DFT results

## As6CoTe2 (space group P-62m, no. 189)
GGA-PBE results
volume: 21.8 Å³/atom

## ordered PbS0.5Se0.5, freestanding sheet
HSEsol results
remark: doubtful
ionization energy: 4.73 eV

## InGaBi2 (space group P4/mmm), +1.5% biaxial strain in the (001) plane
DFT-LDA results
density of states within about 0.2 eV of the Fermi level: 0.513 states/eV per atom
mean Fermi velocity: 9.654 10⁵ m/s
energy relative to the unstrained cell: 2.589 meV/atom
mean in-plane stress, positive in tension: 0.843 GPa

## Al2AsSb (space group P3m1)
revPBE results
volume: 27.2 Å³/atom

## zinc-blende cadmium(II) sulfide (space group F-43m, no. 216), +1.5% equibiaxial strain in (110), other strain components zero
GLLB-SC results
computed band gap: 2.23 eV
expt.: unstrained CdS (zincblende, F-43m): band gap = 2.37 eV

## wurtzite gallium(III) arsenide (space group P6_3mc, no. 186), biaxially strained by -1.2% in the (0001) plane
DFT-LDA results
volume: 21.8 Å³/atom
expt.: unstrained GaAs (F-43m): volume = 22.59 Å³/atom (diffraction)

## PbSi4C5 (space group R3m), +1% uniaxial strain along [0001]
GFN1-xTB (tight binding) results
computed smallest direct gap: 2.262 eV

## Ni2PdSn (space group Fm-3m)
DFT-LDA results
density of states within about 0.2 eV of the Fermi level: 0.553 states/eV per atom
mean Fermi velocity: 6.023 10⁵ m/s
elastic constant C11: 196.8 GPa
elastic constant C12: 203.8 GPa
elastic constant C44: 103.9 GPa

## As4CdGeP2 (space group P-6m2, no. 187)
r²SCAN+rVV10 results
computed band gap: 0.00 eV

## Co2Si (space group Pnma)
r²SCAN results
remark: doubtful: it includes the strain energy of another functional's geometry
energy of formation: -0.33 eV/atom
expt.: formation enthalpy = -115 kJ/mol (298 K)

## Cd5Li2 (space group P4/mbm, no. 127)
r²SCAN results
volume: 20.7 Å³/atom

## zirconium disilicide (space group Fddd, no. 70), biaxially strained by +3% in the (001) plane
rSCAN results
density of states within about 0.2 eV of the Fermi level: 0.323 states/eV per atom

## HfO6SnZn2 (space group R3, no. 146)
SevenNet-l3i5 (machine-learned potential) results
elastic constant C44: 65.79 GPa
Poisson's ratio (Hill average): 0.313
longitudinal speed of sound in a polycrystal: 5.901 km/s
transverse speed of sound in a polycrystal: 3.080 km/s
elastic Debye temperature: 450.3 K

## Cu6FeGeS8 (space group F-43m)
SCAN results
net moment: 0.15 μB/atom

## ordered MoS0.25Se1.75 (space group Pm, no. 6)
rVV10 results
volume: 21.0 Å³/atom

## Na6AsPO8 (space group P23), at 7.5 GPa
HSE06@PBE results
computed smallest direct gap: 5.765 eV

## ordered Cd0.25Hg0.75Se0.125S0.125Te0.75 (space group R3m, no. 160)
GGA-PBEsol results
energy of formation: -0.20 eV/atom

## Ba2Zr2Se3Te3 (space group Amm2)
vdW-DF-cx results
density of states within about 0.2 eV of the Fermi level: 0.237 states/eV per atom

## Mn3CuZn4 (space group Im-3m), -3% biaxial strain in the (111) plane
revPBE results
density of states within about 0.4 eV of the Fermi level: 0.507 states/eV per atom
largest spin moment on one atom: 3.163 μB

## zinc-blende ZnS, uniaxial strain ε = -2.4% along [110]
GW (G0W0@PBE) results
computed smallest direct gap: 3.052 eV
expt.: unstrained ZnS (zincblende, F-43m): band gap = 3.66 eV (300 K)

## ZrAs (space group Fm-3m)
GGA-PBEsol results
bulk modulus: 130 GPa

## AlAs2B3N2 (space group Cm, no. 8)
GFN1-xTB (tight binding) results
volume: 10.8 Å³/atom

## O6PbSrTi2 (space group Pmm2, no. 25)
SevenNet-0 (machine-learned potential) results
bulk modulus: 55 GPa

## vanadium aluminum carbide MAX phase, uniaxial strain ε = +1.2% along [11-20]
GGA-PBEsol results
density of states within about 0.2 eV of the Fermi level: 0.558 states/eV per atom
energy relative to the unstrained cell: 1.485 meV/atom
uniaxial stress, positive in tension: 3.694 GPa